Calculated properties

- InGa3Se4 in #156: r2SCAN meta-GGA hole effective mass (harmonic mean over directions) 0.256 m0
- InF3 in #167: revPBE V/N 16.1 Å3/atom; vs observed: volume 15.19 Å³/atom (diffraction)
- LuGaO3 in #194: HSE06@PBE calculated electronic band gap 4.02 eV
- SnGe2Se3 in C2/m, at 6 GPa: PBE0@PBE (remark: doubtful: the gap is so narrow that the bands may be crossed or inverted) calculated minimum direct band gap 0.125 eV
- CrFeO3 in #155: DFT (PBE) electron effective mass m* 2.84 m0
- Li2PbGeSe4 in #82: PET-MAD-S 1.6 (machine-learned potential) formation energy -0.77 eV atom⁻¹
- CoMg in #187: DFT (PBEsol) V/N 13.9 Å3/atom; vs observed: CoMg (Fd-3m): volume 15.57 Å³/atom (diffraction)
- Pb4GeSe3Te2 in Cm, on the lattice of Pb4SnSe3Te2: PW91 electron effective mass m* 0.18 m0
- GaAl2Sb2As in #44: DFT (PBE) compression modulus 52 GPa
- In2GaNAs2 in #156: MACE-MPA-0 (machine-learned potential) compression modulus 65 GPa
- Pt4Pd2Ge3 in Amm2: DFT (PBE) V/N 15.6 Å3/atom
- ZrWSn2S8 in C2/m: MACE-MPA-0 (machine-learned potential) V/N 23.3 Å3/atom